tetragonal K3VO4 (space group #121) by HSE → calculated VBM–CBM gap 5.2 eV
rhombohedral BeCd3S2Se2 (space group #160) by RS-DDH → calculated VBM–CBM gap 2.0 eV
rhombohedral KYSe2 (space group #160) by HSE → calculated VBM–CBM gap 2.9 eV
rhombohedral Ba3Y4O9 (space group #148), at the lattice parameters of Ba3In4O9 by HSE → calculated VBM–CBM gap 5.4 eV; vs measured: unstrained Ba3Y4O9 (R3): band gap 5.59 eV (powder, diffuse reflectance)
orthorhombic ScRhZnAu (space group #47) by HSEsol → calculated VBM–CBM gap 0.0 eV
orthorhombic InGa2Ge (space group #47) by HSE12 → calculated VBM–CBM gap 0.0 eV
AgCu2SbTe4 (space group I-42m) by r2SCAN+SOC → calculated VBM–CBM gap 0.0 eV
tetragonal ordered Ga0.4Al0.6Sb (space group #119) by HSE → calculated VBM–CBM gap 1.5 eV
rhombohedral InPbSb2 (space group #166) by HISS → calculated VBM–CBM gap 0.0 eV
tetragonal Ti2MoSb (space group #123) by rSCAN → calculated VBM–CBM gap 0.0 eV
tetragonal K2PtBr4 (space group #123) by r²SCAN → calculated VBM–CBM gap 1.7 eV
cubic PoO2 (space group #225) by mBJ → calculated VBM–CBM gap 2.7 eV
CdZn2S3 (space group I-4m2) by HSE03 → calculated VBM–CBM gap 2.6 eV
orthorhombic MgLaScZrO (space group #47) by SOGGA11 → calculated VBM–CBM gap 0.0 eV
orthorhombic ZrTiNiSi3 (space group #38) by PBEsol+DMFT → calculated VBM–CBM gap 0.0 eV
monoclinic ordered Mg0.25Cd0.75S0.25Te0.75 (space group #6) by GGA-PBEsol → calculated VBM–CBM gap 0.4 eV
rhombohedral Pb7S3Se4 (space group #160) by PBEsol0 → calculated VBM–CBM gap 1.1 eV
hexagonal Hf2N2Se (space group #194), biaxially strained by +1.5% in the (0001) plane by r2SCAN+rVV10 → calculated VBM–CBM gap 0.9 eV
orthorhombic Zr3TaNi2 (space group #42) by HSE → calculated VBM–CBM gap 0.0 eV
tetragonal ordered Ge0.5Si0.5C (space group #115) by GLLB-SC → calculated VBM–CBM gap 2.6 eV
tetragonal Mo2Si (space group #139) by HISS → calculated VBM–CBM gap 0.0 eV
VCr3Se3S3 (space group P1) by r2SCAN+rVV10 (remark: not the ground state) → calculated VBM–CBM gap 0.4 eV
hexagonal Si3N (space group #182) by r²SCAN → calculated VBM–CBM gap 0.0 eV
CdI2-type SiS2 (space group #164), at a pressure of 4.5 GPa by r2SCAN+D3(BJ) → calculated VBM–CBM gap 1.4 eV